| crystal | symmetry | case | lab value | functional | result |
|---|---|---|---|---|---|
| tetragonal SiTeH2 | No. 123 | - | - | GGA-PBEsol | lowest q = 0 optical phonon frequency ν_opt (minus sign if imaginary) 43.16 cm⁻¹ |
| ScTaO4 | Cmmm | - | - | WC | lowest q = 0 optical phonon frequency ν_opt (minus sign if imaginary) 37.81 cm⁻¹ |
| rhombohedral PbB2VO6 | No. 148 | - | - | MACE-MPA-0 (machine-learned potential) | lowest q = 0 optical phonon frequency ν_opt (minus sign if imaginary) 74.48 cm⁻¹ |
| hexagonal AlInO3 | No. 194 | P = 3 GPa | - | PET-OMAD-S+D3(BJ) (machine-learned potential) | lowest q = 0 optical phonon frequency ν_opt (minus sign if imaginary) 93.49 cm⁻¹ |
| low cristobalite (silicon(IV) oxide) | - | - | electronic permittivity 2.2 (along c) | GGA-PBE | lowest q = 0 optical phonon frequency ν_opt (minus sign if imaginary) 34.68 cm⁻¹; mean high-frequency relative permittivity 2.236 |
| trigonal SiGe7 | No. 156 | ε_[0001] = -3%, uniaxial | - | GGA-PBEsol | lowest q = 0 optical phonon frequency ν_opt (minus sign if imaginary) 45.73 cm⁻¹ |
| hexagonal vanadium(III) nitride | No. 194 | - | - | GGA-PBE | lowest q = 0 optical phonon frequency ν_opt (minus sign if imaginary) 242.9 cm⁻¹ |
| trigonal AlGaAs2 | No. 156 | - | - | GFN1-xTB (tight binding) | lowest q = 0 optical phonon frequency ν_opt (minus sign if imaginary) 43.43 cm⁻¹ |
| 3R-gallium monoselenide | - | (0001) in-plane biaxial strain of -1% | - | PBE+D3(BJ) | lowest q = 0 optical phonon frequency ν_opt (minus sign if imaginary) 53.50 cm⁻¹ |
| K2AuGaI6 | P4/mmm | - | - | SevenNet-0 (machine-learned potential) | lowest q = 0 optical phonon frequency ν_opt (minus sign if imaginary) -37.00 cm⁻¹ |
| orthorhombic SnTiCa2O6 | No. 25 | - | - | MACE-MPA-0 (machine-learned potential) | lowest q = 0 optical phonon frequency ν_opt (minus sign if imaginary) 54.91 cm⁻¹ |
| Ti2VC2Si | P63mc | - | - | PET-MAD-S 1.6 (machine-learned potential) | lowest q = 0 optical phonon frequency ν_opt (minus sign if imaginary) 95.99 cm⁻¹ |
| wurtzite gallium monoarsenide | No. 186 | (10-10) in-plane biaxial strain of -1% | - | Tersoff (force field) | lowest q = 0 optical phonon frequency ν_opt (minus sign if imaginary) 96.69 cm⁻¹ |
| geikielite (MgTiO3) | R-3 | at 2.5 GPa | - | rigid-ion Morse (force field) | lowest q = 0 optical phonon frequency ν_opt (minus sign if imaginary) 223.1 cm⁻¹ |
| trigonal TaBGe2 | No. 156 | - | - | GGA-PBEsol | lowest q = 0 optical phonon frequency ν_opt (minus sign if imaginary) 115.0 cm⁻¹ |
| fluorite-type magnesium difluoride | - | ε_[110] = -2%, uniaxial | - | rSCAN | lowest q = 0 optical phonon frequency ν_opt (minus sign if imaginary) 235.4 cm⁻¹ |
| orthorhombic AlInAsSb | No. 25 | - | - | PET-MAD-S 1.6 (machine-learned potential) | lowest q = 0 optical phonon frequency ν_opt (minus sign if imaginary) 59.46 cm⁻¹ |
| trigonal Zn2Cd2S3Te | No. 156 | - | - | Stillinger-Weber (force field) | lowest q = 0 optical phonon frequency ν_opt (minus sign if imaginary) 49.35 cm⁻¹ |
| CdZnO2 | P-4m2 | - | - | GGA-PBE | lowest q = 0 optical phonon frequency ν_opt (minus sign if imaginary) 100.2 cm⁻¹ |
| AlPd5I2 | - | two-dimensional crystal, -0.75% in-plane uniaxial strain perpendicular to the shortest lattice vector | - | MACE-MPA-0 (machine-learned potential) | lowest q = 0 optical phonon frequency ν_opt (minus sign if imaginary) 55.08 cm⁻¹ |
| NaCl-type stannous sulfide | - | (001) in-plane biaxial strain of -1% | - | GGA-PBEsol | lowest q = 0 optical phonon frequency ν_opt (minus sign if imaginary) 42.71 cm⁻¹ |
| rhombohedral ZnYbS2 | No. 166 | - | - | MACE-MPA-0 (machine-learned potential) | lowest q = 0 optical phonon frequency ν_opt (minus sign if imaginary) 31.59 cm⁻¹ |
| orthorhombic GaB3N2P2 | No. 44 | - | - | GFN1-xTB (tight binding) | lowest q = 0 optical phonon frequency ν_opt (minus sign if imaginary) -66.64 cm⁻¹ |
| tetragonal tungsten digermanide | No. 139 | constrained to the WSi2 lattice | - | GGA-PBE | lowest q = 0 optical phonon frequency ν_opt (minus sign if imaginary) 201.8 cm⁻¹ |
| C40 chromium disilicide | - | ε_[0001] = +3%, uniaxial | - | SevenNet-0 (machine-learned potential) | lowest q = 0 optical phonon frequency ν_opt (minus sign if imaginary) 116.6 cm⁻¹ |
| trigonal W2SSeTe2 | No. 156 | (0001) in-plane biaxial strain of +3% | - | r2SCAN+D3(BJ) | lowest q = 0 optical phonon frequency ν_opt (minus sign if imaginary) 21.88 cm⁻¹ |
| orthorhombic NiPtTi2Si2 | No. 31 | - | - | SevenNet-l3i5 (machine-learned potential) | lowest q = 0 optical phonon frequency ν_opt (minus sign if imaginary) 88.36 cm⁻¹ |
| trigonal LaCe2O3 | No. 164 | - | - | GGA-PBEsol | lowest q = 0 optical phonon frequency ν_opt (minus sign if imaginary) 109.0 cm⁻¹ |
| monoclinic AsPS3 | No. 12 | constrained to the AsPSe3 lattice | - | optB88-vdW | lowest q = 0 optical phonon frequency ν_opt (minus sign if imaginary) -167.7 cm⁻¹ |
| tetragonal CSiO4 | No. 109 | - | - | GGA-PBEsol | lowest q = 0 optical phonon frequency ν_opt (minus sign if imaginary) 173.0 cm⁻¹; mean high-frequency relative permittivity 3.067; directionally averaged long-wavelength refractive index 1.751; birefringence n_∥ − n_⊥ relative to the optic axis -0.079 |
| trigonal Sb6TeSe5 | No. 156 | - | - | optB88-vdW | lowest q = 0 optical phonon frequency ν_opt (minus sign if imaginary) 18.69 cm⁻¹ |
| Ga5P3As2 | Imm2 | - | - | GGA-PBEsol | lowest q = 0 optical phonon frequency ν_opt (minus sign if imaginary) 68.62 cm⁻¹ |